{"compound": "monoclinic Ga2AlInAsBi3", "space_group": "Cm", "method": "DFT (PBEsol)", "d_min(Al–first shell) [Å]": 2.567, "maximum first-shell bond length around aluminum [Å]": 2.836}
{"compound": "trigonal HfNb3Al2C2", "space_group": "P3m1", "method": "r2SCAN+rVV10", "calculated energy band gap [eV]": 0.00}
{"compound": "trigonal In2AlSb2As", "space_group": "P3m1", "system": "+1.2% biaxial strain in the (0001) plane", "method": "DFT (PBEsol)", "energy difference ΔE with respect to the unstrained lattice [meV per atom]": 2.406, "half-trace of the in-plane stress tensor (compression negative) [GPa]": 1.220}
{"compound": "Ti5Nb5Ge6", "space_group": "Amm2", "system": "+3.6% uniaxial strain along [100]", "method": "DFT (PBEsol)", "maximum first-shell bond length around germanium [Å]": 3.229, "⟨ε⊥⟩ [%]": -0.578}
{"compound": "trigonal RuWCrN3", "space_group": "P3m1", "method": "DFT (PBEsol)", "density of states N(E) averaged over approximately EF ± 0.2 eV [states/eV per atom]": 0.560}
{"compound": "ZrPtS2Se2", "system": "sheet, +3% uniaxial strain in its plane, at right angles to a shortest lattice vector", "method": "DFT (PBE)", "remark": "doubtful", "hole effective mass (harmonic mean over directions) [mₑ]": 0.359}
{"compound": "cubic copper", "space_group": "Fm-3m", "method": "DFT (PBEsol)", "volume per atom [Å^3/atom]": 11.4, "experiment": "volume 11.49 Å³/atom (180 K, diffraction)"}
{"compound": "ZnC2Se2", "space_group": "Pc", "system": "on the lattice of CdC2Se2", "method": "PBEsol+D3(BJ)", "remark": "doubtful", "density of states N(E) averaged over approximately EF ± 0.2 eV [states/eV per atom]": 0.025}
{"compound": "Sc2RuBiO6", "space_group": "R3", "method": "SevenNet-0 (machine-learned potential)", "C44 [GPa]": 45.58, "Hill-averaged Poisson ratio": 0.368, "polycrystalline longitudinal elastic wave velocity vl [km/s]": 5.292, "shear sound speed (polycrystalline) [km/s]": 2.414, "elastic-constant Debye temperature TD [K]": 347.1}
{"compound": "rhombohedral ordered Ga0.5Al0.5", "space_group": "R-3m", "system": "-3% biaxial strain in the (0001) plane", "method": "LDA+SOC", "calculated energy band gap [eV]": 0.00}
{"compound": "trigonal GaAlAsSb", "space_group": "P3m1", "method": "GW (G₀W₀@PBE)", "calculated energy band gap [eV]": 0.78}
{"compound": "rhombohedral In5NP2As2", "space_group": "R3m", "method": "r2SCAN+rVV10", "remark": "doubtful: it includes the strain energy of another functional's geometry", "E_form [eV per atom]": -0.18}
{"compound": "orthorhombic Sn2SbVO6", "space_group": "Amm2", "method": "hybrid DFT (HSE06)", "calculated smallest valence-to-conduction band gap at the same k-point [eV]": 1.914}
{"compound": "orthorhombic ordered Ge0.5Si0.5O2", "space_group": "C2221", "method": "DFT (PBE)", "mass density [g/cm³]": 2.847, "mean nearest-neighbour distance [Å]": 1.675, "unit-cell edge length a [Å]": 10.13, "lattice constant b [Å]": 10.14, "unit-cell edge length c [Å]": 7.481, "⟨d⟩ from the Ge site to its 4 NNs [Å]": 1.761}
{"compound": "monoclinic BaCaTi2O6", "space_group": "Pm", "method": "DFT (PBEsol)", "volume per atom [Å^3/atom]": 12.2}
{"compound": "trigonal Al2NP", "space_group": "P3m1", "method": "DFT (r2SCAN)", "volume per atom [Å^3/atom]": 15.0}